First-principles data

crystal; symmetry; system; functional; remark; result; measured
ordered Ge0.5Si2.5N4; Pm, No. 6; under uniaxial strain of +1.5% in the [010] direction; PBE; -; calculated band gap 3.73 eV; -
Rb2ScAgCl6; P4/mmm, No. 123; under uniaxial strain of +1% in the [110] direction; PBEsol; -; "lattice constant a 7.384 Å; c 5.014 Å; density ρ 3.259 g/cm^3; mean nearest-neighbour distance 2.694 Å; shortest Rb nearest-neighbour distance 3.613 Å; d_max from Rb to its first coordination shell 3.692 Å"; -
InB3N3Sb; Pmm2, No. 25; pressurized to 8 GPa; PBE+D3(BJ); -; cell volume per atom 14.4 Å^3/atom; -
rock-salt PbSe; Fm-3m; -; PET-OMat-S (machine-learned potential); -; cell volume per atom 30.0 Å^3/atom; volume 28.45 Å³/atom (120 K, diffraction)
Fe2CoCu; P2/m, No. 10; biaxially strained by +1.2% in the (001) plane; CHGNet 0.3.0 (machine-learned potential); -; "E_strain 2.478 meV/atom; half-trace of the in-plane stress tensor (compression negative) 2.682 GPa"; -
WC-type niobium nitride; -; biaxially strained by -1% in the (0001) plane; PBEsol; -; "electronic density of states near the Fermi level (within about 0.2 eV) 0.111 states/eV per atom; E_strain 5.452 meV/atom; half-trace of the in-plane stress tensor (compression negative) -8.007 GPa"; -
β-Si3N4; P63/m; +3% uniaxial strain along [0001], other dimensions held; PBEsol; doubtful; E_strain 14.71 meV/atom; -
Sr2InTaO6; C2/m, No. 12; -; PBE; -; heat of formation -2.69 eV atom⁻¹; -